{"formula": "HfGe₃O₈", "sg": "Cmmm", "case": "biaxial ε_∥ = -2.4%, (001) plane", "xc": "r2SCAN meta-GGA", "a-axis length [angstrom]": 6.176, "b-axis lattice constant [angstrom]": 6.297, "c-axis length [angstrom]": 6.051, "crystallographic density D_x [g/cm3]": 7.400, "nearest-neighbor distance averaged over all atoms [angstrom]": 1.886, "shortest bond length from Ge to its first coordination sphere [angstrom]": 1.844}
{"formula": "InCu₇O₄", "sg": "C2/m", "case": "biaxial ε_∥ = +2.25%, (001) plane", "xc": "r2SCAN meta-GGA", "a-axis length [angstrom]": 6.527, "b-axis lattice constant [angstrom]": 6.133, "c-axis length [angstrom]": 8.715, "crystallographic density D_x [g/cm3]": 6.021, "nearest-neighbor distance averaged over all atoms [angstrom]": 1.893, "shortest bond length from O to its first coordination sphere [angstrom]": 1.827}
{"formula": "orthorhombic dimolybdenum carbide", "case": "biaxial ε_∥ = +0.5%, (001) plane", "xc": "DFT-LDA", "a-axis length [angstrom]": 4.712, "b-axis lattice constant [angstrom]": 5.997, "c-axis length [angstrom]": 5.128, "crystallographic density D_x [g/cm3]": 9.345, "nearest-neighbor distance averaged over all atoms [angstrom]": 2.074, "shortest bond length from C to its first coordination sphere [angstrom]": 2.074, "experiment": "Mo2C (Pbcn): a = 4.731 Å (powder XRD, on the paper's own axes); unstrained Mo2C (β, orthorhombic, Pbcn): density 9.18 g/cm³"}
{"formula": "SiGe", "sg": "Fmmm", "xc": "DFT (PBEsol)", "a-axis length [angstrom]": 3.921, "b-axis lattice constant [angstrom]": 9.514, "c-axis length [angstrom]": 9.731, "crystallographic density D_x [g/cm3]": 3.686, "nearest-neighbor distance averaged over all atoms [angstrom]": 2.394}
{"formula": "PdAuSn₈", "sg": "C222", "case": "pressurized to 4 GPa", "xc": "DFT (PBE)", "a-axis length [angstrom]": 6.482, "b-axis lattice constant [angstrom]": 11.56, "c-axis length [angstrom]": 6.425, "crystallographic density D_x [g/cm3]": 8.646, "nearest-neighbor distance averaged over all atoms [angstrom]": 2.801, "shortest bond length from Au to its first coordination sphere [angstrom]": 2.855}
{"formula": "Ge2SSe", "sg": "Pmn21", "xc": "rVV10", "a-axis length [angstrom]": 3.834, "b-axis lattice constant [angstrom]": 10.99, "c-axis length [angstrom]": 4.478, "crystallographic density D_x [g/cm3]": 4.511, "nearest-neighbor distance averaged over all atoms [angstrom]": 2.540, "shortest bond length from Ge to its first coordination sphere [angstrom]": 2.475}
{"formula": "Ni2SbBr", "sg": "P-6m2", "case": "at 10 GPa", "xc": "DFT (PBEsol)", "a-axis length [angstrom]": 3.774, "c-axis length [angstrom]": 5.094, "crystallographic density D_x [g/cm3]": 8.434, "nearest-neighbor distance averaged over all atoms [angstrom]": 2.521, "mean Sb-site bond distance (CN = 6) [angstrom]": 2.518}
{"formula": "Rh6PbGe", "sg": "P-6m2", "xc": "DFT (PBE)", "a-axis length [angstrom]": 5.628, "c-axis length [angstrom]": 4.454, "crystallographic density D_x [g/cm3]": 12.19, "nearest-neighbor distance averaged over all atoms [angstrom]": 2.732, "shortest bond length from Rh to its first coordination sphere [angstrom]": 2.695, "distance from Rh to its farthest first-shell neighbor [angstrom]": 2.933}
{"formula": "SnC3", "sg": "P-4m2", "case": "-0.8% uniaxial strain along [001]", "xc": "DFT (PBE)", "a-axis length [angstrom]": 2.989, "c-axis length [angstrom]": 4.628, "crystallographic density D_x [g/cm3]": 6.216, "nearest-neighbor distance averaged over all atoms [angstrom]": 1.807, "shortest bond length from Sn to its first coordination sphere [angstrom]": 2.111, "distance from Sn to its farthest first-shell neighbor [angstrom]": 2.111}
{"formula": "Zr₄CoSb", "sg": "P4/mcc", "xc": "DFT (PBE)", "a-axis length [angstrom]": 6.623, "c-axis length [angstrom]": 5.715}
{"formula": "YScIn₂N₄", "sg": "Cm", "xc": "r2SCAN meta-GGA", "a-axis length [angstrom]": 11.00, "b-axis lattice constant [angstrom]": 3.328, "c-axis length [angstrom]": 5.710, "crystallographic density D_x [g/cm3]": 6.757, "nearest-neighbor distance averaged over all atoms [angstrom]": 2.296, "β (conventional cell) [°]": 99.33}
{"formula": "hafnium titanate", "sg": "Pmmm", "case": "biaxial ε_∥ = +2%, (001) plane", "xc": "r2SCAN meta-GGA", "a-axis length [angstrom]": 3.160, "b-axis lattice constant [angstrom]": 6.782, "c-axis length [angstrom]": 6.635, "crystallographic density D_x [g/cm3]": 6.781, "nearest-neighbor distance averaged over all atoms [angstrom]": 2.025, "shortest bond length from Ti to its first coordination sphere [angstrom]": 2.013, "experiment": "unstrained HfTiO4 (Pbcn): density 7.21 g/cm³"}
{"formula": "Pb₂HfSnO₆", "sg": "P4mm", "case": "biaxial ε_∥ = -0.5%, (001) plane", "xc": "DFT (PBEsol)", "a-axis length [angstrom]": 4.084, "c-axis length [angstrom]": 8.271, "crystallographic density D_x [g/cm3]": 9.720, "nearest-neighbor distance averaged over all atoms [angstrom]": 2.134, "shortest bond length from Sn to its first coordination sphere [angstrom]": 1.998, "distance from Sn to its farthest first-shell neighbor [angstrom]": 2.120}
{"formula": "GaAlN₂", "sg": "P3m1", "case": "biaxial ε_∥ = +2%, (0001) plane", "xc": "DFT (PBE)", "a-axis length [angstrom]": 3.237, "c-axis length [angstrom]": 10.17, "crystallographic density D_x [g/cm3]": 4.487, "nearest-neighbor distance averaged over all atoms [angstrom]": 1.939, "shortest bond length from Al to its first coordination sphere [angstrom]": 1.911, "distance from Al to its farthest first-shell neighbor [angstrom]": 1.950}
{"formula": "Zn₅Se₂Te₃", "sg": "I4̄m2", "case": "-1.5% uniaxial deformation along [001]", "xc": "DFT (PBE)", "a-axis length [angstrom]": 4.279, "c-axis length [angstrom]": 29.45, "crystallographic density D_x [g/cm3]": 5.344, "nearest-neighbor distance averaged over all atoms [angstrom]": 2.575, "shortest bond length from Se to its first coordination sphere [angstrom]": 2.527, "distance from Se to its farthest first-shell neighbor [angstrom]": 2.528}
{"formula": "Sn₂SSe", "sg": "Pmm2", "case": "-1.5% uniaxial deformation along [001]", "xc": "DFT (PBE)", "a-axis length [angstrom]": 4.227, "b-axis lattice constant [angstrom]": 5.968, "c-axis length [angstrom]": 4.233, "crystallographic density D_x [g/cm3]": 5.419, "nearest-neighbor distance averaged over all atoms [angstrom]": 2.868, "shortest bond length from Sn to its first coordination sphere [angstrom]": 2.790}
{"formula": "InBr", "sg": "Cmcm", "case": "-2% uniaxial strain along [100]", "xc": "rev-vdW-DF2", "a-axis length [angstrom]": 4.419, "b-axis lattice constant [angstrom]": 12.36, "c-axis length [angstrom]": 4.690, "crystallographic density D_x [g/cm3]": 5.047, "nearest-neighbor distance averaged over all atoms [angstrom]": 3.040, "shortest bond length from In to its first coordination sphere [angstrom]": 3.040, "experiment": "InBr (Cmcm): a = 4.46, b = 12.39, c = 4.73 Å (diffraction, on the paper's own axes); unstrained InBr (orthorhombic, Cmcm): density 4.96 g/cm³"}
{"formula": "Ni₃Zn₄", "sg": "C2/m", "xc": "DFT (PBEsol)", "a-axis length [angstrom]": 10.52, "b-axis lattice constant [angstrom]": 3.896, "c-axis length [angstrom]": 4.938, "crystallographic density D_x [g/cm3]": 7.667, "nearest-neighbor distance averaged over all atoms [angstrom]": 2.358, "β (conventional cell) [°]": 110.5}
{"formula": "W₃Mo₂", "sg": "Fmmm", "xc": "DFT (PBEsol)", "a-axis length [angstrom]": 3.145, "b-axis lattice constant [angstrom]": 4.452, "c-axis length [angstrom]": 22.25, "crystallographic density D_x [g/cm3]": 15.85, "nearest-neighbor distance averaged over all atoms [angstrom]": 2.718}
{"formula": "CuAu-ordered GaInP₂", "sg": "P4̄m2", "case": "pressurized to 1.5 GPa", "xc": "r2SCAN meta-GGA", "a-axis length [angstrom]": 3.977, "c-axis length [angstrom]": 5.685, "crystallographic density D_x [g/cm3]": 4.553, "nearest-neighbor distance averaged over all atoms [angstrom]": 2.410, "mean In-site bond distance (CN = 4) [angstrom]": 2.517}
{"formula": "SrMnB3O7", "sg": "Cmme", "xc": "PBE+U", "a-axis length [angstrom]": 8.203, "b-axis lattice constant [angstrom]": 11.95, "c-axis length [angstrom]": 4.656}
{"formula": "FeSbAs", "sg": "Pmn2₁", "case": "biaxial ε_∥ = -1%, (001) plane", "xc": "DFT (PBE)", "a-axis length [angstrom]": 3.016, "b-axis lattice constant [angstrom]": 5.506, "c-axis length [angstrom]": 6.288, "crystallographic density D_x [g/cm3]": 8.032, "nearest-neighbor distance averaged over all atoms [angstrom]": 2.435, "shortest bond length from Fe to its first coordination sphere [angstrom]": 2.379}
{"formula": "Pb₂ZrHfO₆", "sg": "Pmm2", "case": "-0.8% uniaxial deformation along [001]", "xc": "DFT (PBE)", "a-axis length [angstrom]": 4.165, "b-axis lattice constant [angstrom]": 8.334, "c-axis length [angstrom]": 4.231, "crystallographic density D_x [g/cm3]": 8.822, "nearest-neighbor distance averaged over all atoms [angstrom]": 2.152, "shortest bond length from O to its first coordination sphere [angstrom]": 1.987}
{"formula": "Cd2AsBr", "sg": "P3m1", "xc": "DFT (PBEsol)", "a-axis length [angstrom]": 4.448, "c-axis length [angstrom]": 7.157, "crystallographic density D_x [g/cm3]": 5.141, "nearest-neighbor distance averaged over all atoms [angstrom]": 2.629}